{"formula": "CaBi₂S₄", "case": "nanosheet", "xc": "HSE06", "calculated widest gap near the Fermi level [eV]": 2.271, "calculated gap between filled and empty levels [eV]": 2.271}
{"formula": "Ge₂O₃", "case": "neutral Ge vacancy (3-fold site) in a sheet, 30-atom supercell", "xc": "HSE06", "calculated widest gap near the Fermi level [eV]": 4.912, "calculated gap between filled and empty levels [eV]": 4.912}
{"formula": "BaSn₂O₃", "sg": "Pca2₁", "xc": "HSE06", "calculated widest gap near the Fermi level [eV]": 1.921, "calculated gap between filled and empty levels [eV]": 1.921}
{"formula": "tetragonal SrTiO3", "sg": "I4/mcm", "case": "La substituting for Sr, 1 in 8", "expt.": "SrTiO3 (perovskite, I4/mcm): band gap = 3.25 eV (single crystal, 8 K, time-gated photoluminescence)", "xc": "r²SCAN", "calculated widest gap near the Fermi level [eV]": 2.518, "calculated gap between filled and empty levels [eV]": 0.000}
{"formula": "Bi2Ge3O9", "sg": "P63/m", "xc": "LDA", "calculated widest gap near the Fermi level [eV]": 3.025, "calculated gap between filled and empty levels [eV]": 3.025}
{"formula": "Ga₁₄Se₇Bi₂Te₁₂", "sg": "P1", "case": "well-separated dopants", "xc": "r²SCAN", "calculated widest gap near the Fermi level [eV]": 1.102, "calculated gap between filled and empty levels [eV]": 0.000}
{"formula": "BiTaO₄", "sg": "P1̄", "case": "Hf-on-Ta substitution (site 2 of 2), sublattice concentration 1/4", "expt.": "undoped BiTaO4 (P-1): band gap = 3.06 eV (powder, UV-vis diffuse reflectance)", "xc": "HSE06", "calculated widest gap near the Fermi level [eV]": 2.875, "calculated gap between filled and empty levels [eV]": 0.831, "net spin moment of the cell [μB]": 1, "largest spin moment on one atom [μB]": 0.238}
{"formula": "Pb₂HfTiO₆", "sg": "Cm", "case": "neutral O vacancy (site 4 of 4), 30-atom supercell", "xc": "TASK", "calculated widest gap near the Fermi level [eV]": 1.771, "calculated gap between filled and empty levels [eV]": 1.499}
{"formula": "GaAlO₃", "sg": "Cm", "case": "Cl-on-O substitution (site 1 of 9), sublattice concentration 1/27", "expt.": "GaAlO3 (alloy, R-3c): band gap = 6.45 eV (film, XPS energy-loss onset)", "xc": "r²SCAN", "calculated widest gap near the Fermi level [eV]": 3.305, "calculated gap between filled and empty levels [eV]": 0.000}
{"formula": "SrHOCl", "sg": "P63mc", "case": "I substituting for Cl, 1 in 8", "xc": "HSE06", "calculated widest gap near the Fermi level [eV]": 5.755, "calculated gap between filled and empty levels [eV]": 5.755}
{"formula": "Ga₂SSe₂", "sg": "Imm2", "case": "neutral Se vacancy, 45-atom supercell", "xc": "GW (G₀W₀@r2SCAN)", "calculated widest gap near the Fermi level [eV]": 2.640, "calculated gap between filled and empty levels [eV]": 2.640}
{"formula": "Mo₂S₂SeTe", "sg": "P6̄m2", "case": "neutral Se vacancy, 36-atom supercell", "xc": "PBE0-1/3", "calculated widest gap near the Fermi level [eV]": 1.335, "calculated gap between filled and empty levels [eV]": 1.335, "net spin moment of the cell [μB]": 0.000, "largest spin moment on one atom [μB]": 0.004}
{"formula": "CdZnSSe", "sg": "Pmm2", "case": "Li-on-Zn substitution (site 2 of 3), sublattice concentration 1/6", "expt.": "Cd0.5Zn0.5S0.5Se0.5 (wurtzite, P63mc): band gap = 2.43 eV (film, 300 K, optical transmission)", "xc": "HSE06", "calculated widest gap near the Fermi level [eV]": 2.058, "calculated gap between filled and empty levels [eV]": 0.000}
{"formula": "Cd₃Hg₂ZnS₆", "sg": "P3m1", "case": "neutral S vacancy (next to 3 Cd and 1 Hg), 48-atom supercell", "xc": "HSE06", "calculated widest gap near the Fermi level [eV]": 1.536, "calculated gap between filled and empty levels [eV]": 1.536}
{"formula": "Hf₃SnS₈", "sg": "P2/m", "xc": "r2SCANh", "calculated widest gap near the Fermi level [eV]": 1.216, "calculated gap between filled and empty levels [eV]": 1.216}
{"formula": "In₄SnO₈", "sg": "C2/m", "xc": "revPBE0", "calculated widest gap near the Fermi level [eV]": 3.502, "calculated gap between filled and empty levels [eV]": 3.502}
{"formula": "RbVP₂S₇", "sg": "C2", "case": "neutral vanadium self-interstitial, 33-atom supercell", "xc": "HSE06", "calculated widest gap near the Fermi level [eV]": 1.744, "calculated gap between filled and empty levels [eV]": 1.744, "net spin moment of the cell [μB]": 5, "largest spin moment on one atom [μB]": 1.832}
{"formula": "Ga₈Se₃S₅", "sg": "P1", "case": "neutral S vacancy (site 2 of 5), 32-atom supercell", "xc": "r2SCAN+D3(BJ)", "calculated widest gap near the Fermi level [eV]": 0.613, "calculated gap between filled and empty levels [eV]": 0.613}
{"formula": "LaCu3S3", "sg": "R-3", "case": "Se substituting for S, 1 in 12", "xc": "PBEsol", "calculated widest gap near the Fermi level [eV]": 1.105, "calculated gap between filled and empty levels [eV]": 1.105}
{"formula": "SrSnO₃", "sg": "C222₁", "case": "F-on-O substitution (site 1 of 4), sublattice concentration 1/24", "expt.": "undoped SrSnO3 (perovskite, Pnma): optical gap = 4.06 eV", "xc": "HSE06", "calculated widest gap near the Fermi level [eV]": 3.058, "calculated gap between filled and empty levels [eV]": 0.000}
{"formula": "Cu₂ZnSnSe₄", "sg": "I4̄2m", "case": "vanadium-on-Cu substitution, sublattice concentration 1/8", "expt.": "undoped Cu2ZnSnSe4 (I-4): band gap = 0.98 eV (powder, diffuse reflectance)", "xc": "HSE06", "remark": "doubtful: the moment doesn't fit the electron count, so bands are partly filled on this k-mesh", "calculated widest gap near the Fermi level [eV]": 0.479, "calculated gap between filled and empty levels [eV]": 0.000, "net spin moment of the cell [μB]": 3.25, "largest spin moment on one atom [μB]": 2.488}
{"formula": "H₆AlO₄I", "sg": "C2/c", "case": "Hg-on-Al substitution, sublattice concentration 1/4", "xc": "PBEsol+D3(BJ)", "calculated widest gap near the Fermi level [eV]": 3.367, "calculated gap between filled and empty levels [eV]": 0.171}
{"formula": "Mg₂Pb₄S₅Se", "sg": "Pmm2", "case": "F-on-S substitution (site 3 of 5), sublattice concentration 1/20", "xc": "optB88-vdW", "calculated widest gap near the Fermi level [eV]": 0.569, "calculated gap between filled and empty levels [eV]": 0.000}
{"formula": "Ba8Sb4OH2", "sg": "I4/mmm", "xc": "HSE06", "calculated widest gap near the Fermi level [eV]": 1.185, "calculated gap between filled and empty levels [eV]": 1.185}
{"formula": "Zn₂V₃O₈", "sg": "C2/m", "case": "Sb-on-vanadium substitution (site 1 of 2), sublattice concentration 1/6", "xc": "r2SCAN+D3(BJ)-ATM", "remark": "doubtful", "calculated widest gap near the Fermi level [eV]": 1.532}
{"formula": "GeClBr", "sg": "Pmn21", "case": "Sb substituting for Ge, 1 in 8", "xc": "rev-vdW-DF2", "remark": "doubtful: it relaxed to a cell whose proportions differ from the given one's by over 8%", "calculated widest gap near the Fermi level [eV]": 1.150, "calculated gap between filled and empty levels [eV]": 0.000}
{"formula": "Ga₃AlAs₄", "sg": "P3m1", "case": "neutral As-on-Ga antisite defect (site 2 of 6), 48-atom supercell", "expt.": "Ga0.75Al0.25As (alloy, F-43m): band gap = 1.81 eV (film, 300 K, direct, reflectivity)", "xc": "HSE06", "calculated widest gap near the Fermi level [eV]": 0.474, "calculated gap between filled and empty levels [eV]": 0.474}
{"formula": "HfSn₄S₆Se₄", "sg": "P3m1", "xc": "optB88-vdW", "calculated widest gap near the Fermi level [eV]": 0.393, "calculated gap between filled and empty levels [eV]": 0.393}
{"formula": "Bi₂OS₂", "sg": "P4/nmm", "case": "Sb-on-Bi substitution (4-fold site), x_Sb = 25%", "expt.": "undoped Bi2OS2 (tetragonal layered, CeOBiS2 type, P4/nmm): band gap = 0.99 eV (powder, diffuse reflectance)", "xc": "LDA", "remark": "doubtful", "calculated widest gap near the Fermi level [eV]": 0.649, "calculated gap between filled and empty levels [eV]": 0.649}
{"formula": "GeSi₃", "sg": "P3m1", "xc": "HSE06", "calculated widest gap near the Fermi level [eV]": 0.957, "calculated gap between filled and empty levels [eV]": 0.957}
{"formula": "MgCd₆Se₃Te₄", "sg": "R3m", "case": "Bi-on-Cd substitution (site 5 of 6), sublattice concentration 1/18", "xc": "r²SCAN", "calculated widest gap near the Fermi level [eV]": 0.489, "calculated gap between filled and empty levels [eV]": 0.000}
{"formula": "Sn2Ge3Si7", "sg": "Pm", "xc": "PBEsol+SOC", "calculated widest gap near the Fermi level [eV]": 0.201, "calculated gap between filled and empty levels [eV]": 0.201}